{"formula": "MgCdSi2As4", "sg": "I-4", "xc": "GGA-PBEsol", "theoretical density [g/cm³]": 4.340, "⟨dNN⟩ [angstrom]": 2.428, "lattice parameter a [angstrom]": 5.901, "lattice parameter c [angstrom]": 10.82, "mean distance d_avg of the 4 nearest atoms from the Mg site [angstrom]": 2.603}
{"formula": "MnCrFe₂", "sg": "Fm-3m", "xc": "SOGGA11", "remark": "without LO-TO splitting", "top zone-centre optical mode [cm⁻¹]": 247}
{"formula": "CuFeMn₈Ti₁₀", "sg": "I4/mmm", "xc": "MACE-MPA-0 (machine-learned potential)", "lowest optical phonon frequency at Γ (imaginary shown as negative) [cm⁻¹]": 61.21}
{"formula": "NbTiSe₂Te₂", "sg": "P3m1", "xc": "HSE", "density of states N(E) averaged over approximately EF ± 0.2 eV [states/eV per atom]": 0.462}
{"formula": "TiSi", "sg": "Cmmm", "case": "uniaxial strain ε = +1.5% along [001]", "xc": "WC", "density of states N(E) averaged over approximately EF ± 0.2 eV [states/eV per atom]": 0.546, "mean magnitude of the group velocity on the Fermi surface [10⁵ m/s]": 4.288}
{"formula": "C26H17I2NO4", "sg": "P-1", "xc": "rVV10", "lowest optical phonon frequency at Γ (imaginary shown as negative) [cm⁻¹]": 21.28}
{"formula": "urea (CH₄N₂O)", "case": "at 6 GPa", "xc": "CHGNet 0.3.0+D3(BJ) (machine-learned potential)", "volume per atom [Å³/atom]": 7.2, "lab value": "CH4N2O (P-421m) at ambient pressure: volume = 9.11 Å³/atom (293 K, diffraction)"}
{"formula": "Cu2ZnPbS2Se2", "sg": "P1", "xc": "PET-OMat-S (machine-learned potential)", "ΔHf [eV per atom]": -0.35}
{"formula": "Sn₃Cu₂Au", "sg": "P6₃/mmc", "xc": "MS2", "remark": "doubtful: it includes the strain energy of another functional's geometry", "ΔHf [eV per atom]": -0.16}
{"formula": "In₂Sc₂As₃F₃", "sg": "C2", "xc": "PET-MAD-S 1.6+D3(BJ) (machine-learned potential)", "K0 [GPa]": 47}
{"formula": "Bi₂SnCaO₈", "sg": "Cmmm", "xc": "r²SCAN", "ΔHf [eV per atom]": -1.56}
{"formula": "NiAl₂Mn₂Co₃", "sg": "P-4m2", "xc": "PET-OMat-S (machine-learned potential)", "lowest optical phonon frequency at Γ (imaginary shown as negative) [cm⁻¹]": 144.0}